First-principles data

- KAgAl2S4 (I-42m): HSE06 calculated band gap 2.86 eV
- ZrS2 (R-3m), -1% biaxial strain in the (0001) plane: GW (G₀W₀@r²SCAN) calculated band gap 1.84 eV [experiment: unstrained ZrS2 (1T octahedral layered, P-3m1): band gap = 1.68 eV]